Computed values

r2SCAN+D3(BJ) run on molybdenum dioxide (Fm-3m, no. 225) finished: formation energy = -2.04 eV per atom [measured: MoO2 (P21/c): formation enthalpy -588.9 kJ/mol (298 K)]
DFT-PBEsol run on ScBiH6 (Fm-3m, no. 225) finished: formation energy = 0.23 eV per atom
DFT-PBEsol run on Mg2SiO4 (Fd-3m), +1.8% shear strain between [001] and [110] (remark: doubtful) finished: hole conductivity effective mass (directional harmonic mean) = 2.432 mₑ
revPBE run on CoMgTe2 (P-4m2, no. 115) (remark: not the ground state; doubtful; without LO-TO splitting) finished: ω_max(Γ) = 262 1/cm
DFT-PBE run on ZrHfPb2O6 (P4/mmm, no. 123) finished: calculated smallest valence-to-conduction band gap at the same k-point = 2.481 eV
DFT-PBEsol run on Mn2AuNiSb2 (P-62m) finished: average volume per atom = 17.8 Å3/atom
MEAM (force field) run on Ni2FeMn (Cmmm, no. 65), (100) plane strained biaxially by +2.4% finished: elastic strain energy = 12.35 meV atom⁻¹, average in-plane stress (tensile positive) = 6.902 GPa
DFT (LDA) run on Sn2AuCu3Ag2 (Pm, no. 6), (001) plane strained biaxially by -0.5% finished: maximum first-shell Cu–neighbour separation r_max = 2.996 angstrom, relative change in the (001) interplanar spacing = 0.705 %
PBE+U run on CoIO4 (Pnma, no. 62) finished: magnetization M = 0.00 Bohr magnetons per atom
DFT-r2SCAN run on BiNi2Li2O6 (C222_1, no. 20) finished: magnetization M = 0.27 Bohr magnetons per atom
rigid-ion Morse (force field) run on ordered Mg0.2Zn0.8O (Imm2, no. 44), uniaxial strain ε = -1.2% along [010] finished: elastic strain energy = 0.529 meV atom⁻¹, axial stress under uniaxial loading (tensile positive) = -1.228 GPa
r2SCAN+rVV10 run on Sn2Zn2C3 (R3m, no. 160) finished: calculated electronic band gap = 0.00 eV
MACE-MPA-0 (machine-learned potential) run on NiCoFe (P3m1, no. 156) finished: K0 = 163 GPa [measured: NiCoFe (alloy, Fm-3m): bulk modulus 177 GPa (from single-crystal sound velocities)]
DFT-PBE run on NbTi2LaO7 (Cmcm, no. 63), constrained to the LaY2NbO7 lattice finished: magnetization M = 0.18 Bohr magnetons per atom
DFT-PBEsol run on ordered Hf0.5Ti0.5Mo (P2/m, no. 10), at a pressure of 6 GPa finished: lattice constant a = 2.843 angstrom, b lattice parameter = 4.306 angstrom, length of lattice vector c = 5.302 angstrom, mass per unit volume = 10.81 g/cm^3, nearest-neighbor distance averaged over all atoms = 2.664 angstrom, distance from hafnium to the closest atom in its first coordination shell = 2.703 angstrom
vdW-DF run on rhodium sesquisulfide (R-3c, no. 167), at a pressure of 1.5 GPa (remark: without LO-TO splitting) finished: ω_max(Γ) = 398 1/cm
DFT (LDA) run on In3BAs4 (Pm), +4.5% uniaxial strain along [010] finished: average volume per atom = 24.0 Å3/atom
DFT-r2SCAN run on Ga3P2As (Imm2), +1.2% uniaxial strain along [001] finished: calculated smallest valence-to-conduction band gap at the same k-point = 1.715 eV
PET-OMAD-S (machine-learned potential) run on Ir2PtNiSi4 (Pm) finished: average volume per atom = 13.9 Å3/atom
LDA (VWN) run on manganese bromide (C2/m, no. 12), sheared by +4.5% between the [010] and [001] axes finished: calculated electronic band gap = 1.34 eV [measured: MnBr2 (P-3m1): band gap 5.1 eV (film, 2 layers, 1.7 K, scanning tunnelling spectroscopy)]
rVV10 run on SnPbBr4 (P4/nmm, no. 129) finished: lowest ω_opt(Γ) (< 0 if imaginary) = -40.87 1/cm
PW91 run on ScInO3 (P6_3/mmc, no. 194) finished: calculated electronic band gap = 2.40 eV
r2SCAN+D3(BJ) run on trigonal selenium, at a pressure of 1.5 GPa finished: average volume per atom = 24.7 Å3/atom [measured: Se (P3121) at ambient pressure: volume 26.10 Å³/atom (diffraction)]
DFT-PBEsol run on Sn2ZrHfSe8, 2D form finished: EA = 5.23 eV